Within DFT-PBEsol, monoclinic AgBi₃O₆ (P2/m) is found to have a formation energy per atom of -0.96 eV atom⁻¹.
rhombohedral CsOsF₆ (R3̄m) (sheared by +1.2% between the [11̄00] and [112̄0] axes) was studied in MACE-MPA-0 (machine-learned potential), where its lowest optical-branch frequency at the BZ center (negative for an imaginary mode) equals 33.53 cm^-1.
cubic TlPN₂ (Fd3̄m) was studied in DFT-HSE06, where its computed band gap equals 1.97 eV.
CuIn2AsSe2 (I-4m2) (+3% biaxial strain in the (001) plane, other dimensions held) was studied in BEEF-vdW, where its strain energy equals 14.59 meV atom⁻¹ and its average in-plane normal stress (+ tensile, − compressive) equals 2.697 GPa.
Within DFT-PBEsol, tetragonal RuRh₂Ga₃ (P4/mmm) is found to have a DOS near EF (about ±0.2 eV) of 0.293 states/eV per atom, an arithmetic mean of the Voigt and Reuss shear moduli of 95.06 GPa, a polycrystalline Young's modulus (Hill) of 249.0 GPa, a C11 of 342.3 GPa, a C12 of 157.7 GPa and a C13 of 154.1 GPa.
rhombohedral ordered Cd₀.₅Hg₀.₅Se (R3m) was studied in DFT (LDA), where its cell volume per atom equals 27.7 Å^3/atom.
Within DFT-r2SCAN, tetragonal K₂MoOBr₅ (I4mm) is found to have a mh* (harmonic average over directions) of 2.052 m_0 and a highest spin magnetic moment among all atomic sites of 0.481 μB.
Within DFT-PBEsol, Mn2FeZn (P4/mmm) (remark: without LO-TO splitting) is found to have a highest Γ-point phonon frequency of 273 cm^-1.
Within DFT-PBEsol, HgF2 (Pnma) (+2% uniaxial strain along [100]) (remark: without LO-TO splitting) is found to have a highest Γ-point phonon frequency of 370 cm^-1.
Within DFT-PBEsol, trigonal Hg₂ZnSe₃ (P3m1) is found to have a lowest optical-branch frequency at the BZ center (negative for an imaginary mode) of 20.78 cm^-1.
Within HSE03, tetragonal TaS (I4₁md) (remark: without LO-TO splitting) is found to have a highest Γ-point phonon frequency of 393 cm^-1.
monoclinic Ga₃AlAsSb₂P (Pm) was studied in PET-MAD-S 1.6 (machine-learned potential), where its K0 equals 60 GPa.
MoZn2Al (P4/mmm) (+1.5% shear strain between [100] and [001]) was studied in DFT (LDA), where its lowest optical-branch frequency at the BZ center (negative for an imaginary mode) equals 166.8 cm^-1.
cubic Au₃Cu (Pm3̄m) was studied in SOGGA (remark: doubtful), where its DOS near EF (about ±0.2 eV) equals 0.310 states/eV per atom.
Within rev-vdW-DF2, CsSrIrH6 (F-43m) (remark: doubtful) is found to have a mh* (harmonic average over directions) of 8.479 m_0.
Within WC, Heusler Co2MnGa (Fm-3m) is found to have a DOS near EF (about ±0.2 eV) of 0.583 states/eV per atom, a mean magnitude of the group velocity on the Fermi surface of 1.987 10⁵ m/s, a spin polarisation near the Fermi level of 73.15 % and a highest spin magnetic moment among all atomic sites of 2.633 μB. Experimentally, it has an ordered moment of 3 μB (L21, for Mn).
Within DFT-r2SCAN, rhombohedral Hf₂ZrN₂ (R3m) is found to have a lattice constant a of 3.214 angstrom, a c lattice constant of 23.75 angstrom, a density ρ of 11.16 g cm⁻³ and a ⟨dNN⟩ of 2.242 angstrom.
W5TiAl2 (P-4m2) was studied in DFT-PBEsol, where its formation energy per atom equals -0.13 eV atom⁻¹.
Within DFT-r2SCAN, monoclinic SnZrPb₂O₇ (C2) (remark: without LO-TO splitting) is found to have a highest Γ-point phonon frequency of 670 cm^-1.
Within DFT-r2SCAN, Heusler Co2MnSb (Fm-3m) (at 1.5 GPa) is found to have a lattice constant a of 5.957 angstrom, a density ρ of 9.255 g cm⁻³, a ⟨dNN⟩ of 2.580 angstrom, a minimum first-shell coordination distance d_min of Co of 2.580 angstrom, a largest Co–ligand distance in the first coordination shell of 2.580 angstrom and a ΔV/V0 of -0.817 %.
Within DFT-HSE06, weberite Sr₂Sb₂O₇ (under biaxial strain of -1.6% in the (001) plane) is found to have a computed band gap of 3.47 eV. In experiments on Sr2Sb2O7 (Imma), the optical gap is 4.3 eV (from a Tauc plot, at an unstated temperature, by diffuse reflectance, on a powder).
Within PET-OMat-S (machine-learned potential), orthorhombic Al₃P₂As (C222) (remark: without LO-TO splitting) is found to have a highest Γ-point phonon frequency of 431 cm^-1.
trigonal Ba₃HfSnPbO₉ (P3m1) was studied in DFT-r2SCAN (remark: without LO-TO splitting), where its highest Γ-point phonon frequency equals 770 cm^-1.
Within DFT-PBEsol, cubic ScCuCoGa (F4̄3m) (remark: without LO-TO splitting) is found to have a highest Γ-point phonon frequency of 275 cm^-1.